First-principles data

| formula | space group | theory | result | lab value |
|---|---|---|---|---|
| rhombohedral B2 Mg3 Ni6 Si1 | R-3m | r2SCAN meta-GGA | volumetric mass density 5.64 g/cm³; crystal binding energy relative to isolated atoms 4.60 eV atom⁻¹; electronic density of states at the Fermi level N(EF) 0.401 per eV per atom | - |
| hexagonal Cl6 Cs2 Cu1 In1 | P63mc | HSE06 hybrid DFT | computed lowest direct bandgap 2.44 eV | - |
| Sr3Fe2O6 | Imm2 | r2SCAN+U | E_f -2.47 eV atom⁻¹ | Sr3Fe2O6 (I4/mmm): formation enthalpy = -684.6 kcal/mol (298 K) |
| tetragonal B2 Mo2 Os1 | P4/mbm | DFT (PBE) | mean atomic volume 11.2 Å3/atom | - |
| Na-jarosite (NaFe3(SO4)2(OH)6) | - | r2SCAN+rVV10 | volumetric mass density 3.22 g/cm³; energy relative to the most stable decomposition products -10 meV per atom; crystal binding energy relative to isolated atoms 4.42 eV atom⁻¹ | density = 3.18 g/cm³ (natrojarosite) |
| cubic Gd1 K1 Pt4 | F-43m | r2SCAN meta-GGA | incompressibility 147 GPa | - |
| rhombohedral Ba1 C1 O3 | R3m | DD-r2SCANH with spin-orbit coupling | DD-r²SCANH direct–fundamental gap difference Eg,dir − Eg 0.18 eV | - |
| BaCuSi2O6 | I4/mmm | r2SCAN meta-GGA | largest atom-resolved magnetic moment 0.67 Bohr magnetons; magnetization 0.00 T; ferromagnetic stabilization energy relative to the lowest competing magnetic order -7 meV per magnetic atom | - |
| monoclinic Bi2 Cd1 S4 | C2/m | r2SCAN+rVV10 | incompressibility 41 GPa | - |
| γ-LiV2O5 | - | r2SCAN+U | mean atomic volume 11.6 Å3/atom | volume = 11.66 Å³/atom (diffraction) |
| La2GaGe2 | Cmcm | r2SCAN meta-GGA | total magnetic moment per atom 0.11 Bohr magnetons per atom | - |
| rhombohedral Ba2 Cd17 | R-3m | r2SCAN meta-GGA | volumetric mass density 7.88 g/cm³; energy relative to the most stable decomposition products 12 meV per atom; crystal binding energy relative to isolated atoms 1.38 eV atom⁻¹; electronic density of states at the Fermi level N(EF) 0.39 per eV per atom | - |
| orthorhombic Ba1 Cu2 Se4 Sn1 | Ama2 | r2SCAN meta-GGA | computed band gap 0.76 eV | band gap = 1.72 eV (powder) |
| Sr3Mg2Cu2P4 | P-3m1 | HSE06 hybrid DFT | computed lowest direct bandgap 1.65 eV | - |
| MgPb5 | P4/mcc | r2SCAN meta-GGA | mean atomic volume 30.1 Å3/atom | - |
| Li2Mn2Fe7Ge9 | Cmmm | r2SCAN meta-GGA | mean atomic volume 13.6 Å3/atom | - |